Simulation summary

At the r²SCAN+U level, Ti5V14O24 in P-3m1, no. 164 shows a volume of 10.9 Å³/atom.
At the r2SCAN level, HfW2O6 in P2_1/c, no. 14 shows a volume of 11.5 Å³/atom.
At the r2SCAN level, LaAu3Zn5 in P4/nmm, no. 129 shows a volume of 18.1 Å³/atom.
According to r2SCAN, La2NiN3 in Immm has a volume of 14.7 Å³/atom.
At the r2SCAN level, La5Rh3Se2 in R-3m, no. 166 shows a volume of 27.1 Å³/atom.
At the r²SCAN+rVV10 level, Au2WSiTe5 in P-1, no. 2 shows a volume of 28.0 Å³/atom.
At the r2SCAN level, Mg2As2O7 in Fd-3m, no. 227 shows a volume of 9.6 Å³/atom. As measured, Mg2As2O7 (C2/m) has a volume of 11.77 Å³/atom (diffraction).
At the r2SCAN level, CaCr6Sn in Pmma, no. 51 shows a volume of 17.4 Å³/atom.
At the r2SCAN level, TiO2 in C2/c shows a volume of 16.1 Å³/atom. In the lab, TiO2 (P42/mnm) shows a volume of 10.39 Å³/atom (diffraction).
At the r²SCAN+U+rVV10 level, MnRhO2(SeO3) in Pna2_1, no. 33 shows a volume of 10.8 Å³/atom.
At the r²SCAN+rVV10 level, PdCuP in P-62m, no. 189 shows a volume of 13.4 Å³/atom.
At the r2SCAN level, TaCr2Al in Fm-3m, no. 225 shows a volume of 14.5 Å³/atom.
According to r2SCAN, Fe3CoB3 in Pnma, no. 62 has a volume of 8.5 Å³/atom.
At the r2SCAN level, MgNiH4 in I4/mcm, no. 140 shows a volume of 7.6 Å³/atom.
At the r2SCAN level, BaCu3PSe5 in P6_3/mmc, no. 194 shows a volume of 25.0 Å³/atom.
According to r²SCAN+rVV10, CaAlC2 in P1 has a volume of 13.1 Å³/atom.
According to r2SCAN, LiBaSr2Sc2GaAs2O5 in Imma has a volume of 16.8 Å³/atom.
At the r2SCAN level, V3Ni20P6 in Fm-3m, no. 225 shows a volume of 11.3 Å³/atom.
According to r2SCAN, Mn2FeGa in P4/mmm, no. 123 has a volume of 13.3 Å³/atom.
At the r²SCAN+U level, MnScMoO4 in Imma, no. 74 shows a volume of 12.4 Å³/atom.
At the r2SCAN level, Ba2BiNbO6 in Fm-3m, no. 225 shows a volume of 15.9 Å³/atom.
According to r2SCAN, Sc7Si3 in P312, no. 149 has a volume of 20.9 Å³/atom.
At the r2SCAN level, WNiCu2 in Pm shows a volume of 12.4 Å³/atom.
At the r²SCAN+rVV10 level, SiONH in P-62c, no. 190 shows a volume of 12.3 Å³/atom.